First-principles data

Task: estimate the r²SCAN result for LiScNiSi (F-43m) (-1.2% biaxial strain in the (001) plane).
Answer: average volume per atom 12.9 Å3/atom

Q: What does MACE-MPA-0 (machine-learned potential) give for Cu2HgSnTe4 (I-42m)?
A: The average volume per atom is 31.3 Å3/atom.

Q: What does PET-OMAD-S+D3(BJ) (machine-learned potential) give for berndtite (SnS₂) (P3̄m1)?
A: The average volume per atom is 21.0 Å3/atom.

Task: estimate the GAM result for PdCuZn2 (Fm-3m).
Answer: average volume per atom 14.4 Å3/atom

Q: What does r²SCAN give for ZrNbAl₃Ga (R3m)?
A: The average volume per atom is 16.4 Å3/atom.

Task: estimate the GGA-PBEsol result for B3AlSb3As (Amm2) (at 1.5 GPa).
Answer: average volume per atom 18.9 Å3/atom

Q: What does BEEF-vdW give for TaVGe (P4/nmm)?
A: The average volume per atom is 15.4 Å3/atom.

Q: What does HSE06+D3(BJ) give for HfSn3SSe7 (P3m1) (-2.4% biaxial strain in the (0001) plane)?
A: The average volume per atom is 23.3 Å3/atom.

Task: estimate the DFT-LDA result for Pb2P2Te5 (P-3m1).
Answer: average volume per atom 27.3 Å3/atom

Q: What does PET-MAD-S 1.6 (machine-learned potential) give for Mg₂Cd₅STe₆ (R3m) (+1.2% biaxial strain in the (0001) plane)?
A: The average volume per atom is 33.7 Å3/atom.

Measurements on SnO2 (P42/mnm) find a volume of 11.91 Å³/atom (diffraction).
Task: estimate the MACE-MPA-0+D3(BJ) (machine-learned potential) result for rutile SnO₂.
Answer: average volume per atom 12.3 Å3/atom

Task: estimate the r2SCAN+SOC result for PbSn₂ZnS₄ (Cm) (+3% biaxial strain in the (100) plane).
Answer: average volume per atom 26.5 Å3/atom

Q: What does PET-OMat-S (machine-learned potential) give for AlGa₃Sb₃P (R3m)?
A: The average volume per atom is 27.6 Å3/atom.

Q: What does GGA-PBEsol give for WGeSi (Fdd2)?
A: The average volume per atom is 14.1 Å3/atom.

In experiments on unstrained Na3Sb (P63/mmc), the volume is 29.48 Å³/atom (diffraction).
Q: What does PET-MAD-S 1.6 (machine-learned potential) give for cubic Na₃Sb (+0.75% biaxial strain in the (001) plane)?
A: The average volume per atom is 25.8 Å3/atom.

Q: What does r²SCAN give for TaRuFeZn (F4̄3m)?
A: The average volume per atom is 13.8 Å3/atom.

Task: estimate the GGA-PBEsol result for MgIrZn₂ (I4̄m2).
Answer: average volume per atom 14.3 Å3/atom

Q: What does r2SCAN+D4 give for NaCuC2 (P4/mmm) (-2% biaxial strain in the (110) plane)?
A: The average volume per atom is 16.2 Å3/atom.

Task: estimate the BEEF-vdW result for Cs₂BaCaZnSe₄ (Cm) (+2% biaxial strain in the (010) plane).
Answer: average volume per atom 39.4 Å3/atom

As measured, unstrained ZnTa2O6 (Pbcn) has a volume of 11.32 Å³/atom (diffraction).
Task: estimate the MACE-MPA-0 (machine-learned potential) result for trirutile ZnTa₂O₆ (-3% uniaxial strain along [001]).
Answer: average volume per atom 11.8 Å3/atom

Q: What does HSE give for Y₅LiS₈ (I4̄)?
A: The average volume per atom is 20.2 Å3/atom.

Task: estimate the PET-MAD-S 1.6 (machine-learned potential) result for K₂LiP (R3m) (remark: doubtful: it relaxed to a cell whose proportions differ from the given one's by over 8%).
Answer: average volume per atom 28.7 Å3/atom

Task: estimate the PET-OMAD-S (machine-learned potential) result for Ru₇Pt (P6̄m2).
Answer: average volume per atom 13.5 Å3/atom

Q: What does PET-OMAD-S+D3(BJ) (machine-learned potential) give for AuIrS₂ (R3̄m) (+2% uniaxial strain along [0001])?
A: The average volume per atom is 18.3 Å3/atom.